Computed values

Formula; Symmetry; Case; Functional; Remark; Result; experiment
Mo; Fm-3m; -; DFT-LDA; -; "D(E) averaged from about 0.2 eV below to about 0.2 eV above EF 1.204 states/eV per atom; average Fermi velocity 5.724 10⁵ m/s; energy relative to bcc 438.7 meV/atom"; -
HfMo2Se6; P-3m1; -; rev-vdW-DF2; -; E_form -0.68 eV/atom; -
HfZrAs2I2; -; 2D sheet; DFT-LDA; -; ionization energy 4.81 eV; -
NbW2ReS8; Pmm2; uniaxially strained by +1.6% along [001]; HSE06@PBE; -; calculated lowest direct band-gap energy E_dir 1.752 eV; -
SnBi2S6; R3; biaxially strained by -1% in the (0001) plane; PBE+D3(BJ); -; average volume per atom 24.9 Å³ per atom; -
MnNbO4; Cmmm; -; PET-OMat-S (machine-learned potential); "not the ground state; without LO-TO splitting"; highest Γ-point phonon frequency 737 cm-1; -
titanium tribromide (TiBr3); -; 2D sheet; DFT (PBE); -; WF 4.87 eV; -
Mo2S2SeTe; P3m1; -3% biaxial strain in the (0001) plane, other dimensions held; GW (G0W0 from PBE); -; calculated lowest direct band-gap energy E_dir 1.478 eV; -
IrRh2Sn; I4/mmm; +1.2% uniaxial strain along [001]; r2SCAN meta-GGA; -; mean strain normal to the load axis -0.402 %; -
Ga2TeSe; R3m; -; optB88-vdW; -; calculated E_gap 0.36 eV; GaTe0.5Se0.5 (alloy, monoclinic, C2/m): band gap = 1.8 eV (nanostructure, photoluminescence)
wurtzite indium nitride; -; -; PBE+SOC; -; average volume per atom 16.5 Å³ per atom; volume = 15.39 Å³/atom (diffraction)
MgZnSn2O6; R3; -; WC; doubtful: it includes the strain energy of another functional's geometry; E_form -1.88 eV/atom; -
TlGaSSe; P3m1; -; PBE+D3(BJ); -; "density 6.141 g cm⁻³; average nearest-neighbor distance ⟨dNN⟩ 2.544 angstrom; a-axis length 3.866 angstrom; lattice constant c 16.09 angstrom; d_avg (Tl site to first-shell neighbours) 2.658 angstrom"; -
L12 Fe3Ni; -; -; DFT (PBEsol); -; "a-axis length 3.483 angstrom; density 8.888 g cm⁻³; average nearest-neighbor distance ⟨dNN⟩ 2.463 angstrom; shortest center-to-vertex distance in the Fe coordination polyhedron 2.463 angstrom; longest Fe bond length in the first coordination shell 2.463 angstrom"; -
CaSrGe2O6; P4/mmm; -; SevenNet-0 (machine-learned potential); -; E_form -2.22 eV/atom; -
zinc blende aluminum phosphide; -; -; PBEsol0; -; calculated lowest direct band-gap energy E_dir 4.577 eV; smallest direct gap = 3.6 eV (298 K)
Pb3Ge5; Pmm2; -; LAK; -; D(E) averaged from about 0.2 eV below to about 0.2 eV above EF 0.148 states/eV per atom; -
CsInO2; P63/mmc; -; DFT (PBEsol); without LO-TO splitting; highest Γ-point phonon frequency 464 cm-1; -
CdMn2ZnTe4; Cm; -; MACE-MPA-0 (machine-learned potential); without LO-TO splitting; highest Γ-point phonon frequency 177 cm-1; -
ReMn5Pt2; P4/mmm; under biaxial strain of +3% in the (001) plane, other dimensions fixed; DFT-LDA; -; calculated E_gap 0.00 eV; -
Si3GeO8; R-3; -; DFT (PBEsol); -; "density 5.127 g cm⁻³; average nearest-neighbor distance ⟨dNN⟩ 1.811 angstrom; a-axis length 6.467 angstrom; lattice constant c 7.642 angstrom; mean Si-site bond distance (CN = 6) 1.818 angstrom"; -
C15 NbCr2; Fd-3m; +2.4% biaxial strain in the (001) plane; PBE+SOC; -; D(E) averaged from about 0.2 eV below to about 0.2 eV above EF 1.044 states/eV per atom; -
WRuAgAl; F-43m; -; DFT (PBE); -; E_form 0.19 eV/atom; -
MoCrB2; I4_1md; -; LAK; -; D(E) averaged from about 0.2 eV below to about 0.2 eV above EF 0.425 states/eV per atom; -
HfGeSi2O8; I-4m2; biaxially strained by -1% in the (001) plane; DFT (PBE); -; calculated E_gap 1.73 eV; -
AlWMoNi; F-43m; -; DFT (PBE); -; "density 10.52 g cm⁻³; average nearest-neighbor distance ⟨dNN⟩ 2.656 angstrom; a-axis length 6.133 angstrom; mean Al-site bond distance (CN = 8) 2.656 angstrom"; -
lanthanum scandate (LaScO3); P3m1; -; DFT-LDA; -; average electron effective mass 1.01 m0; -
ScTiC2; R-3m; uniaxially strained by +2% along [0001]; RPBE; -; "D(E) averaged from about 0.2 eV below to about 0.2 eV above EF 0.427 states/eV per atom; average Fermi velocity 5.612 10⁵ m/s"; -
manganese telluride (MnTe); Cmc2_1; -; r2SCAN meta-GGA; -; largest local spin magnetic moment μ_spin 4.264 Bohr magnetons; MnTe (NiAs type, P63/mmc): ordered moment = 5 μB (for Mn)
rorisite (CaFCl); -; under 5 GPa; DFT (PBEsol); -; calculated lowest direct band-gap energy E_dir 5.388 eV; -
BaCaTi2O6; P4/mmm; uniaxially strained by +2% along [001]; DFT (PBE); -; calculated lowest direct band-gap energy E_dir 1.824 eV; -
AgBiO2; P4mm; -; DFT (PBEsol); doubtful; lattice constant c 3.653 angstrom; -